Calculated properties

DFT-HSE06 run on Pb3CdS2Se2 in R3m, -4.5% uniaxial strain along [11-20], other dimensions held finished: calculated minimum direct energy gap = 0.936 eV, total energy per atom referenced to zero strain = 16.06 meV atom⁻¹, uniaxial stress (tension positive) = -4.638 GPa
BLYP run on Cd8S3SeTe4 in No. 156 (remark: doubtful: the gap is so narrow that the bands may be crossed or inverted) finished: calculated minimum direct energy gap = 0.047 eV
DFT-HSE06 run on Pt2GeO6 in C2/m finished: calculated minimum direct energy gap = 3.624 eV
DFT-HSE06 run on HgGa4Sb4Te in No. 160 finished: calculated minimum direct energy gap = 0.453 eV
DFT (LDA) run on Al4P3As in No. 121, -1.2% uniaxial strain parallel to [001] finished: calculated minimum direct energy gap = 1.269 eV
DFT-PBEsol run on CdO in No. 87, +3.6% uniaxial strain parallel to [100] finished: calculated minimum direct energy gap = 0.182 eV; vs lab value: CdO (Fm-3m): smallest direct gap 2.22 eV (polycrystal, optical, degenerate n-type, annealed at 800 C, Burstein-shifted, photocurrent spectroscopy)
DD-r2SCANH run on cubic AlN in No. 216 finished: calculated minimum direct energy gap = 6.473 eV; vs lab value: AlN (F-43m): smallest direct gap 5.93 eV (film, spectroscopic ellipsometry)
PBE0 run on Ga5As4Sb in R3m, at 1.5 GPa finished: calculated minimum direct energy gap = 1.195 eV
DFT-HSE06 run on K4Se3S in No. 156 finished: calculated minimum direct energy gap = 2.076 eV
WC run on ZnCdSSe in No. 25 finished: calculated minimum direct energy gap = 0.799 eV; vs lab value: Cd0.5Zn0.5S0.5Se0.5 (wurtzite, P63mc): band gap 2.45 eV (film, 300 K, optical transmission)
HISS run on Sr2SnO3F2 in No. 129 finished: calculated minimum direct energy gap = 5.171 eV
LC-ωPBE run on Mo2SSe2Te in No. 160, ε_biax = -1.2% in the (0001) plane finished: calculated minimum direct energy gap = 4.549 eV